compound	space group	case	functional	remark	result	measured
BaSn	Cmcm, no. 63	-	DFT (r2SCAN)	-	formation energy from the elements -0.85 eV per atom	-
lithium barium orthosilicate (Li₂BaSiO₄)	I4̄2m, no. 121	+1% biaxial strain in the (100) plane	DFT (PBEsol)	-	median optical excitation energy 10.31 eV; strain energy 0.808 meV/atom; avg. in-plane stress (+ = tension) 1.294 GPa	-
strontium plumbate (SrPbO₃)	I4/mcm, no. 140	-	hybrid DFT (HSE06)	-	computed band gap E_g 0.86 eV	SrPbO3 (Pnma): band gap 1.76 eV (optical)
AuCl3	P21/c	at 2 GPa	evGW0@PBEsol	doubtful: the result may have an error that comes from the set-up or the analysis	computed smallest direct gap 2.936 eV	-
HfRuI6	P-31m	-	hybrid DFT (HSE06)	-	computed smallest direct gap 2.402 eV	-
KCoBr₃	P6₃/mmc, no. 194	spins alternating (0001) planes	DFT (r2SCAN)	-	mean atomic volume 28.5 Å3/atom	-
FeCo₄Ni₈	C2/m, no. 12	-	DFT (PBEsol)	-	magnetization M 1.10 μ_B/atom	-
Heusler TiRu₂Al	-	-	hybrid DFT (HSE06)	-	mean atomic volume 13.7 Å3/atom	-
BiSb₅Te₉	P3m1, no. 156	-	PET-OMAD-S+D3(BJ) (machine-learned potential)	-	c44 39.03 GPa; Voigt-Reuss-Hill Poisson ratio ν_VRH 0.310	-
ScMn₂Al₅	I4/mmm, no. 139	-	DFT (r2SCAN)	-	mean atomic volume 15.4 Å3/atom	-
Nb₅S₂	I4/mmm, no. 139	-	r²SCAN+D3(BJ)	-	mean atomic volume 16.9 Å3/atom	-
ZnLuAlSe₄	I4̄, no. 82	at 4 GPa	HSEsol	-	computed smallest direct gap 2.708 eV; median optical excitation energy 5.497 eV	-
potassium niobate (KNbO₃)	Pm3̄m, no. 221	at 16 GPa	MVS	-	computed band gap E_g 2.23 eV	-
VCrC	P-31m	-	DFT (PBEsol)	without LO-TO splitting	top zone-centre optical mode 760 cm-1	-
TaV3Ir2Co4	Pmc21	-	DFT (PBEsol)	-	computed band gap E_g 0.00 eV	-
TiV₃Co₈	P4̄m2, no. 115	on the lattice of TiV3Cr8	PBEsol+DMFT	-	largest screened d-shell local moment in the paramagnetic phase 0.860 Bohr magnetons; max. instantaneous d moment 2.135 Bohr magnetons; mass enhancement m*/m 1.698	-
YAuZn₄	F4̄3m, no. 216	-	r²SCAN+rVV10	-	mean atomic volume 16.8 Å3/atom	-
TaTi3P2	I4mm	-	PET-OMat-S (machine-learned potential)	-	wavenumber of the lowest-lying optical phonon at the Brillouin zone centre (negative if imaginary) 114.2 cm-1	-
MoWSb₃	Cm, no. 8	at 2 GPa	SOGGA11	-	mean atomic volume 21.1 Å3/atom	-
Mn5PtCo6	Cmmm	-	DFT (PBEsol)	-	N(E) within ~0.4 eV of E_F 1.144 states/eV per atom; spin polarization around the Fermi energy 28.59 %; largest local spin magnetic moment μ_spin 2.973 Bohr magnetons	-
RbLiH₂Br₂Cl₂	C2, no. 5	-	TASK	-	computed smallest direct gap 7.446 eV	-
Sc3RuCoGa4	P-6	-	DFT (r2SCAN)	-	formation energy from the elements -0.63 eV per atom	-
MgZrRuRh	P4̄2m, no. 111	-	HSEsol+SOC	-	computed band gap E_g 0.00 eV	-
zinc selenide (ZnSe)	I4̄3m, no. 217	-	evGW0@r²SCAN	-	computed band gap E_g 3.25 eV	ZnSe (F-43m): band gap 2.6 eV (0 K)
4Hc-tantalum diselenide	P6₃mc, no. 186	+6.75% shear strain between [11-20] and [0001]	HSE06+D3(BJ)	-	N(E) within ~0.4 eV of E_F 0.512 states/eV per atom	-
WIrCu4	F-43m	-	PET-OMAD-S (machine-learned potential)	-	wavenumber of the lowest-lying optical phonon at the Brillouin zone centre (negative if imaginary) 84.35 cm-1	-
TaPt₂Ni	I4/mmm, no. 139	-	HISS+SOC	-	N(E) within ~0.2 eV of E_F 0.288 states/eV per atom; average Fermi velocity 7.173 10⁵ m/s; structural energy difference relative to the Pmmn form -6.26 meV/atom	-
Bi3O4Cl	P4/mmm	-	DFT (r2SCAN)	-	c33 85.87 GPa; c44 17.60 GPa; Voigt-Reuss-Hill Poisson ratio ν_VRH 0.302; longitudinal acoustic velocity (polycrystalline average) 3.667 km s⁻¹; S-wave velocity of the polycrystalline material 1.952 km s⁻¹; Θ_D (elastic) 250.0 K	-
NaCrF₆	Fm3̄m, no. 225	-	BLYP	-	spin polarization around the Fermi energy 100 %; largest local spin magnetic moment μ_spin 0.933 Bohr magnetons	-
TiSi	Cmmm	+1.5% uniaxial strain along [001]	SG4	-	mean atomic volume 14.1 Å3/atom	-
FeRh₄AuGa₂	P4/mmm, no. 123	+3% biaxial strain in the (001) plane, other dimensions held	DFT-LDA	-	magnetization M 0.52 μ_B/atom	-
Y₃Pt₃Sn	Cmcm, no. 63	-	MACE-MPA-0 (machine-learned potential)	-	wavenumber of the lowest-lying optical phonon at the Brillouin zone centre (negative if imaginary) 36.00 cm-1	-